Calculated properties

Crystal; Space group; Theory; Remark; Bulk modulus K [GPa]; expt.
sylvanite AuAgTe4; -; DFT (r2SCAN); -; 31; bulk modulus 41.1 GPa (low-pressure monoclinic P2/c, single crystal, 300 K, high-pressure XRD)
orthorhombic SrCd4Se2S3; Immm; PET-OMAD-S (machine-learned potential); -; 66; -
rhombohedral ordered MgS0.25Se0.25Te0.5; R3m; PET-OMat-S (machine-learned potential); -; 39; -
MgZnGa4O8; F-43m; GFN1-xTB (tight binding); -; 96; -
monoclinic TlCdFBr2; P21/m; rVV10; -; 20; -
tetragonal TiCoAg; I4mm; PET-OMat-S (machine-learned potential); -; 127; -
monoclinic ordered HgBr1.5I0.5; Cm; SevenNet-l3i5+D3(BJ) (machine-learned potential); -; 9; -
Zn3AsClI2; Pm; DFT (PBEsol); -; 30; -
tetragonal NaMg2InS4; I-42m; PET-OMAD-S (machine-learned potential); -; 47; -
ZnInAlSeTe3; P1; SevenNet-l3i5 (machine-learned potential); -; 29; -
orthorhombic Mg2La3Sn; Cmmm; DFT (PBEsol); -; 42; -
monoclinic ordered La2Al2Se0.5S0.5; C2/m; PET-MAD-S 1.6 (machine-learned potential); -; 64; -
FeCuZn6; P4/mmm; hybrid DFT (HSE06); not the ground state; 94; -
monoclinic Li2MgHfSe4; P2/m; PET-OMAD-S+D3(BJ) (machine-learned potential); -; 51; -
HfRuVSi2; I-4m2; DFT (r2SCAN); doubtful; 182; -
orthorhombic ordered Ba0.5Sr0.5SnSe3; Amm2; DFT (PBEsol); -; 55; -
rhombohedral Zr2ZnN; R-3m; DFT (PBEsol); -; 135; -
tetragonal Ag4Si; I-42m; DFT (PBEsol); -; 104; -
tetragonal Cr4C5; I4/m; DFT (PBEsol); -; 291; -
orthorhombic Ni5Sn; Cmmm; MACE-MPA-0 (machine-learned potential); -; 172; -
tetragonal AgHg2TlTe4; I-42m; PET-OMat-S+D3(BJ) (machine-learned potential); -; 38; -
KNaLiSb; R3m; MACE-MPA-0 (machine-learned potential); -; 15; -
Pt5AlSi; P4/mmm; PET-OMat-S (machine-learned potential); -; 205; -
rhombohedral ordered Mg1.5Zn0.5SiO4; R-3m; DFT (PBEsol); -; 187; -
Ca2HgP2; I4/mmm; PET-OMat-S (machine-learned potential); -; 38; -
orthorhombic Sr2YScNi4Zn2; C222; PET-OMat-S (machine-learned potential); -; 63; -
Zr6Ti4ZnAg; I4/mmm; DFT (PBEsol); -; 105; -
rhombohedral BaMgSe2O6; R-3; SevenNet-0+D3(BJ) (machine-learned potential); -; 58; -
cubic MgRhCuGa; F-43m; HSE12s; -; 128; -
rhombohedral CuSnAsSb; R3m; DFT (PBEsol); -; 55; -
orthorhombic Sc2NiZnSi2; Pmm2; PET-OMat-S (machine-learned potential); -; 105; -
cubic Ba3AsCl3; Pm-3m; N12; -; 29; -